Calculated properties

When Ag3Pd3RhO8 (No. 2) is calculated with DFT (r2SCAN), the volume is 13.9 Å³/atom.
When CoNi3 (No. 59) is calculated with DFT (r2SCAN), the volume is 10.6 Å³/atom.
We ran DFT (r2SCAN) on Y4Ni3Pd (No. 25) and found that its volume is 20.6 Å³/atom.
When Y3RuZn2 (Cmmm) is calculated with DFT (r2SCAN), the volume is 21.6 Å³/atom.
When Mg6CoVO8 (No. 123) is calculated with r2SCAN+U, the volume is 9.5 Å³/atom.
When Mg2Cu (No. 140) is calculated with DFT (r2SCAN), the volume is 17.8 Å³/atom. Experiment gives Mg2Cu (Fddd) a volume of 18.22 Å³/atom (diffraction).
When RaCe2S3 (No. 164) is calculated with r2SCAN+rVV10, the volume is 27.3 Å³/atom.
When Mg2CdBr6 (No. 162) is calculated with r2SCAN+rVV10, the volume is 27.3 Å³/atom.